DFT results

LDA run on TaNi3Si5 in Imm2, no. 44 (remark: doubtful: it includes the strain energy of another functional's geometry) finished: ΔEf = -0.4 eV per atom
WC run on LuTaSe4 in P2/c, no. 13 finished: calculated energy gap = 0.5 eV
PBEsol run on Co3PdTe8 in C2/m, +0.8% uniaxial strain along [010] finished: density of states within about 0.4 eV of the Fermi energy = 0.534 states/eV per atom, energy relative to the unstrained structure = 0.326 meV per atom, uniaxial stress (tension positive) = 0.522 GPa
SevenNet-0 (machine-learned potential) run on Ca2ScAsO6 in Fm-3m, no. 225 finished: incompressibility = 177 GPa
PBEsol run on Ba2Mo3O8 in C2/m, no. 12 finished: density of states within about 0.4 eV of the Fermi energy = 0.450 states/eV per atom, DOS spin polarization near EF = 48.30 %, maximum local spin moment = 1.901 μ_B
r2SCAN+D3(BJ) run on Mo2WVSe5Te3 in Pm, no. 6, under 1.5 GPa finished: atomic volume = 22 Å^3/atom
HSE06+D3 run on C5H5FBrN in P2_1/m, no. 11, under 3 GPa finished: calculated Eg^dir = 3.480 eV, harmonic mean of the directional hole effective masses = 1.683 m0
rigid-ion Morse (force field) run on Mg2ZrTiO6 in R3, no. 146, +2% equibiaxial strain in (11-20) finished: energy relative to the unstrained structure = 9.041 meV per atom, half-trace of the in-plane stress tensor (compression negative) = 6.393 GPa
PBEsol run on hcp Cu in P6_3/mmc, no. 194 finished: second-order elastic constant C13 = 102.1 GPa, second-order elastic constant C33 = 294.6 GPa, second-order elastic constant C44 = 48.94 GPa, polycrystalline Poisson's ratio ν (Hill average) = 0.343, longitudinal acoustic velocity (polycrystalline average) = 5.096 km s⁻¹, transverse sound velocity vt of the polycrystalline aggregate = 2.492 km s⁻¹; vs experiment: Cu (Fm-3m): Poisson's ratio = 0.34 (polycrystal, 295 K), longitudinal speed of sound = 5010 m/s (298 K, rolled), transverse speed of sound = 2.27 km/s (approximate)
PET-OMat-S (machine-learned potential) run on Co3AgPt2Sb6 in R-3, no. 148 finished: G_VRH = 44.87 GPa, modulus of elasticity (Hill average) = 118.6 GPa, second-order elastic constant C11 = 163.0 GPa, second-order elastic constant C12 = 84.43 GPa, second-order elastic constant C13 = 77.32 GPa, second-order elastic constant C33 = 196.3 GPa
vdW-DF run on Ta3Mn2Ni in Cmmm, no. 65 finished: density of states within about 0.2 eV of the Fermi energy = 0.899 states/eV per atom
MACE-MPA-0 (machine-learned potential) run on PbCd2ZnSe4 in Cm, no. 8 (remark: without LO-TO splitting) finished: top zone-centre optical mode = 191 cm-1
r2SCAN+D3(BJ)-ATM run on CH4N2S in Pmc2_1, no. 26 finished: calculated energy gap = 3.7 eV
PBEsol run on Fe4Pt4Ni in I4/mmm, no. 139, under 8 GPa finished: net spin moment = 1.4 μB per atom
PBEsol run on KLiSe in P4/nmm, no. 129 finished: calculated energy gap = 2.6 eV
r2SCAN run on WAu3 in P6_3/mmc, no. 194 finished: ΔEf = 0.6 eV per atom